{"formula": "ordered MgS0.25Te0.75", "sg": "Amm2", "xc": "DFT-PBEsol", "bulk modulus B [GPa]": 40}
{"formula": "PtV", "sg": "P4/mmm", "case": "(100) biaxial strain, ε = +4.5%", "xc": "DFT (LDA)", "electronic DOS in a window of about ±0.2 eV centered on the Fermi energy [states/eV per atom]": 0.796, "avg. Fermi velocity v_F [10⁵ m/s]": 4.254, "E_strained − E_unstrained [meV per atom]": 100.6, "mean in-plane stress σ_∥ (positive = tensile) [GPa]": 24.31}
{"formula": "PbSi5C6", "sg": "P31m", "xc": "DFT-r2SCAN", "calculated density [g/cm3]": 5.099, "mean nearest-neighbour distance [Å]": 1.912, "cell parameter a [Å]": 5.500, "cell parameter along the c axis [Å]": 5.217, "mean distance between the lead site and the 4 closest atoms [Å]": 2.228}
{"formula": "ordered ScAl0.25Ga0.75", "sg": "Cm", "xc": "DFT-PBEsol", "remark": "doubtful: the cell and its end members may not have kept one structure", "mixing energy relative to ScGa and ScAl in the Cmcm structure [meV per atom]": 10.56}
{"formula": "ordered AlSb0.25As0.75", "sg": "P2_1", "xc": "DFT-PBEsol", "transverse sound velocity v_t of the polycrystalline aggregate [km/s]": 2.988, "θ_D from the mean sound velocity [K]": 351.9}
{"formula": "Cu2HgO4", "sg": "I41/amd", "xc": "DFT-r2SCAN", "calculated minimum direct energy gap [eV]": 1.123}
{"formula": "Ga2Te3", "sg": "I41md", "case": "-0.75% biaxial strain in the (001) plane", "xc": "DFT (LDA)", "atomic volume [Å³ per atom]": 32.5}
{"formula": "CuGeP2", "sg": "I-42d", "case": "(001) biaxial strain, ε = +2%", "xc": "DFT-r2SCAN", "atomic volume [Å³ per atom]": 18.9}
{"formula": "In4AuCuSc6", "sg": "I4/mmm", "xc": "DFT-HSE06", "electronic DOS in a window of about ±0.4 eV centered on the Fermi energy [states/eV per atom]": 0.476, "mixing energy relative to Sc3AuIn2 and Sc3CuIn2 in the P4/mmm structure [meV per atom]": -3.729}
{"formula": "InGaPSb", "sg": "P3m1", "case": "+2.25% shear strain between [0001] and [1-100]", "xc": "MACE-MPA-0 (machine-learned potential)", "lowest Γ-point phonon frequency excluding acoustic modes (imaginary reported as negative) [cm⁻¹]": 50.30}
{"formula": "1T-NiTe2", "experimental value": "volume 22.94 Å³/atom (diffraction)", "xc": "DFT-PBEsol", "atomic volume [Å³ per atom]": 21.8}
{"formula": "Ag3Pt", "sg": "Pm-3m", "case": "+2% [111] uniaxial strain", "xc": "EAM (force field)", "atomic volume [Å³ per atom]": 16.1}
{"formula": "PbAgKF6", "sg": "P312", "xc": "BEEF-vdW", "atomic volume [Å³ per atom]": 20.2}
{"formula": "ordered Ta0.5Nb0.5Mo3", "sg": "P4/mmm", "case": "(100) biaxial strain, ε = +2%", "xc": "DFT-HSE06", "atomic volume [Å³ per atom]": 16.2}
{"formula": "CuHg2AlSe3S", "sg": "Cm", "xc": "DFT-r2SCAN", "remark": "doubtful: the gap is so narrow that the bands may be inverted", "CBM effective mass [m_e]": 0.06}
{"formula": "Ti4PAsBiSb", "sg": "P2/m", "case": "-1.5% biaxial strain in the (001) plane", "xc": "HISS+SOC", "atomic volume [Å³ per atom]": 18.3}